tetragonal LaLuSc2O6 (I-42m)
functional: PBE
volume: 12.8 Å³ per atom

rhombohedral AuVO2 (R-3m), nonmagnetic calculation
functional: LDA (VWN)
remark: doubtful: it includes the strain energy of another functional's geometry
energy relative to the ferromagnetic start: -8.91 meV per V atom

Au2NiFeF7 (Imma)
functional: PBE+U
volume: 14.0 Å³ per atom

monoclinic ordered Ge0.25Si0.75O2 (C2), +0.5% equibiaxial strain in (001)
functional: PBEsol
electron effective mass: 0.62 electron masses

In3Al3P4As2 (Cm)
functional: PBEsol
lattice constant a: 15.03 Å
lattice constant b: 4.055 Å
lattice constant c: 9.660 Å
density: 4.098 g/cm³
mean distance to the nearest neighbour: 2.425 Å
β of the conventional cell: 105.8 °

bcc Ir
functional: AM05
volume: 14.5 Å³ per atom
experiment: Ir (Fm-3m): volume 14.15 Å³/atom (diffraction)

trigonal GaAl2 (P-3m1), uniaxial [0001] strain of +1.5%
functional: PBE
lattice constant a: 2.887 Å
lattice constant c: 7.189 Å
density: 3.959 g/cm³
mean distance to the nearest neighbour: 2.886 Å
shortest distance from Ga to its first shell of neighbours: 2.887 Å
longest distance from Ga to its first shell of neighbours: 2.936 Å

TiAlC2 (P4/mmm)
functional: PBEsol
volume: 9.8 Å³ per atom

tetragonal ordered Cd0.5Hg0.5Te (P-4m2), +1% equibiaxial strain in (100)
functional: PBEsol
lattice constant c: 6.555 Å
density: 6.781 g/cm³
mean distance to the nearest neighbour: 2.824 Å
shortest distance from Te to its first shell of neighbours: 2.820 Å
longest distance from Te to its first shell of neighbours: 2.834 Å
strain normal to the (100) plane: -0.970 %

bct Sn (I4/mmm)
functional: WC
volume: 26.3 Å³ per atom
experiment: volume 29.51 Å³/atom (diffraction)

monoclinic FeCr2Se4 (C2/m), +1.5% equibiaxial strain in (010)
functional: r2SCAN
theoretical band gap: 0.00 eV

RuNbO4 (Cmmm), +2.4% biaxial strain in the (100) plane
functional: LAK
density of states within about 0.2 eV of the Fermi level: 0.303 states/eV per atom
spin polarisation near the Fermi level: -70.76 %
largest spin moment on one atom: 0.809 μB

hexagonal La2O3, -3% equibiaxial strain in (0001)
functional: PBEsol
lattice constant a: 3.788 Å
lattice constant c: 6.269 Å
density: 6.946 g/cm³
mean distance to the nearest neighbour: 2.374 Å
shortest distance from La to its first shell of neighbours: 2.299 Å
longest distance from La to its first shell of neighbours: 2.676 Å
experiment: unstrained La2O3 (La2O3 type (D5_2), P-3m1): a = 3.93, c = 6.11 Å; unstrained La2O3 (hexagonal, P-3m1): density 6.565 g/cm³

perovskite-type RbNbO3 (Amm2)
functional: PBEsol
remark: without LO-TO splitting
highest zone-center phonon: 593 cm⁻¹

trigonal ordered Mg0.25Cd0.25Zn0.5Se (P3m1)
functional: PBEsol
remark: doubtful
hole mass (harmonic mean over directions): 0.420 m_e

θ-TaN (P-6m2)
functional: PBE
elastic constant C33: 806.8 GPa
elastic constant C44: 233.8 GPa

tetragonal CdSnO2 (P4/nmm), at 1 GPa
functional: r2SCAN+rVV10
volume: 15.5 Å³ per atom

NaCl-type ScAs
functional: PBE
remark: without LO-TO splitting
highest zone-center phonon: 232 cm⁻¹

AlNb (P4/mmm), on the lattice of AlMn
functional: PET-OMat-S (machine-learned potential)
elastic constant C44: 215.4 GPa
Poisson's ratio (Hill average): 0.356
longitudinal speed of sound in a polycrystal: 8.090 km/s
transverse speed of sound in a polycrystal: 3.826 km/s
elastic Debye temperature: 541.1 K

2H-SiC (P63mc), +2% biaxial strain in the (11-20) plane, other dimensions held
functional: GW (G₀W₀@PBE)
theoretical smallest direct gap: 4.843 eV
experiment: unstrained SiC (cubic, F-43m): smallest direct gap 6.0 eV (300 K)

tetragonal ordered Ba0.5Sr0.5TiO3 (P4/mmm), under biaxial strain of +1.5% in the (100) plane, other dimensions fixed
functional: PBEsol
energy relative to the unstrained cell: 6.883 meV/atom
mean in-plane stress, positive in tension: 5.989 GPa

trigonal GeSn5 (P3m1), uniaxial [0001] strain of -3%
functional: PBEsol
volume: 32.3 Å³ per atom

willemite-II Si3N4 (I-43d)
functional: LDA
volume: 9.4 Å³ per atom
experiment: Si3N4 (P63/m): volume 10.39 Å³/atom (200 K, diffraction)

cubic perovskite CsCdF3 (Pm-3m), +1% equibiaxial strain in (111)
functional: LDA
energy relative to the unstrained cell: 1.073 meV/atom
mean in-plane stress, positive in tension: 0.986 GPa

ScMn4Ni5Sn5 (R3m)
functional: PBE
magnetic moment: 0.85 μB per atom

rhombohedral AlB4N4P (R3m)
functional: PBE
lattice constant a: 2.823 Å
lattice constant c: 34.86 Å
density: 3.255 g/cm³
mean distance to the nearest neighbour: 1.634 Å

C54 TiSi2 (Fddd), uniaxial [100] strain of -1.5%
functional: optB88-vdW
volume: 14.3 Å³ per atom
experiment: unstrained TiSi2 (Fddd): volume 14.14 Å³/atom (diffraction)

Pb2TeS (Fmmm), at 4 GPa
functional: PBEsol
volume: 25.4 Å³ per atom

B2 CoFe (Pm-3m), -3% uniaxial strain along [110]
functional: r2SCAN
volume: 11.2 Å³ per atom
experiment: unstrained CoFe (Pm-3m): volume 11.66 Å³/atom (diffraction)

tetragonal AgInTe2 (P-4m2), at 1.5 GPa
functional: PBE
lowest optical phonon at the zone centre (negative if imaginary): 27.08 cm⁻¹

GeBi2Te4 (I-4m2)
functional: r2SCAN
remark: doubtful: it includes the strain energy of another functional's geometry
formation energy: -0.06 eV per atom
experiment: GeBi2Te4 (alloy, R-3m): formation enthalpy -114 kJ/mol (quantitative DTA)

monoclinic ordered MgSi0.5Ge0.5N2 (Pc), under biaxial strain of +1.5% in the (010) plane, other dimensions fixed
functional: PBEsol
mean distance to the nearest neighbour: 1.860 Å
shortest distance from Mg to its first shell of neighbours: 2.093 Å
longest distance from Mg to its first shell of neighbours: 2.145 Å